First-principles data

monoclinic Nb2CoAl4 [Cm] (magnetic moments reversed on every other (001) plane) was studied in HSEsol, where its electronic density of states near the Fermi level (within about 0.4 eV) equals 0.249 states/eV per atom and its largest local magnetic moment (spin contribution) equals 1.831 Bohr magnetons.

Zr6B3N2 [C2/m] was studied in PBEsol, where its electronic density of states near the Fermi level (within about 0.4 eV) equals 0.454 states/eV per atom.

Within r²SCAN, tetragonal Ta4N5 [I4/m] (biaxial ε∥ = -3%, (100) plane) is found to have an electronic density of states near the Fermi level (within about 0.2 eV) of 0.171 states/eV per atom, an energy relative to the unstrained structure of 50.16 meV per atom and an average in-plane stress (σxx + σyy)/2 (tensile > 0) of -24.49 GPa.

Within CAM-B3LYP, monoclinic Na2PtO3 [C2/m] is found to have a cell volume per atom of 11.1 Å³/atom. In the lab, Na2PtO3 (C2/c) shows a volume of 11.23 Å³/atom (diffraction).

Within HSE06, trigonal CdBe7S5Se3 [P3m1] is found to have a threshold energy for strong absorption (10 per micrometer) of 5.202 eV, a reflectance at 589 nm of 16.34 %, a n(589 nm) of 2.357, an imaginary part of the refractive index at 589 nm of 0.000, a n(193 nm) of 3.589 and an imaginary part of the refractive index at 193 nm of 0.719.

AlPO4 [P6422] (-2% biaxial strain in the (0001) plane) was studied in PBEsol, where its cell volume per atom equals 14.2 Å³/atom. As measured, unstrained AlPO4 (P3121) has a volume of 12.89 Å³/atom (diffraction).

Within AM05, CoPd2PtGe8 [C2] is found to have a calculated band gap of 0.00 eV.

Within r²SCAN, a sheet of In3GaTe4 (+1.5% uniaxial strain along a shortest lattice vector) is found to have a hole effective mass (harmonic mean over directions) of 3.039 mₑ, an energy relative to the unstrained structure of 1.263 meV per atom and a uniaxial stress (tension positive) of 0.696 N/m.

Within EAM (force field), tetragonal NiCu7 [I4/mmm] is found to have a lowest zone-center optical phonon frequency (negative if imaginary) of 125.3 1/cm.

HfPdCu [I4mm] (-0.5% biaxial strain in the (110) plane) was studied in r²SCAN, where its cell volume per atom equals 15.8 Å³/atom.

Within PBEsol, tetragonal ordered Mg0.25Hg0.5Zn0.25Te [P-4m2] (uniaxial strain ε = -0.5% along [001]) is found to have a calculated minimum direct band gap of 0.344 eV.

Al5Sc3 [Cmmm] was studied in LDA, where its electronic density of states near the Fermi level (within about 0.2 eV) equals 0.585 states/eV per atom.

Within r²SCAN, tetragonal ordered InAlAs0.5P2.5 [I-4m2] is found to have a cell volume per atom of 22.7 Å³/atom.

trigonal ordered Hf0.5Ti1.5SiC3 [P3m1] was studied in TASK, where its electron effective mass m* equals 0.74 mₑ.

tetragonal Na2O [P4_2/mnm] was studied in PBEsol, where its electron effective mass m* equals 0.28 mₑ.

tetragonal NbW2Al5 [P4/mmm] was studied in PET-MAD-S 1.6 (machine-learned potential), where its cell volume per atom equals 15.5 Å³/atom.